According to r2SCAN, Bi1 Hf2 Ir2 Rh1 Sb2 Ti1 [No. 119] has a bulk modulus of 158 GPa.

At the r²SCAN+rVV10 level, Ge1 Nb1 Rh1 [No. 216] shows a bulk modulus of 194 GPa.

At the r²SCAN+U level, Be1 Cu1 F4 [No. 15] shows a bulk modulus of 46 GPa.

According to r2SCAN, Bi1 In3 Pb2 S8 [No. 12] has a bulk modulus of 52 GPa.

According to r²SCAN+rVV10, Cd2 Hg1 Po1 Te2 [No. 156] has a bulk modulus of 41 GPa.

According to r²SCAN+rVV10, S2 Se1 Zr1 [No. 11] has a bulk modulus of 42 GPa.

At the r2SCAN level, Al1 Fe3 Sn2 [No. 191] shows a bulk modulus of 108 GPa.

According to r2SCAN, Ag3 Ge4 P6 Sn1 [No. 121] has a bulk modulus of 69 GPa.

At the r2SCAN level, Cr1 Se3 Zn2 [No. 44] shows a bulk modulus of 61 GPa.

At the r2SCAN level, YPt3B [P4mm] shows a bulk modulus of 195 GPa. As measured, it has a bulk modulus of 185 GPa (synchrotron powder XRD in a diamond anvil cell with He).

According to r2SCAN, F1 Li3 O1 [No. 167] has a bulk modulus of 68 GPa.

According to r2SCAN, Be1 O3 Pt1 [No. 167] has a bulk modulus of 244 GPa.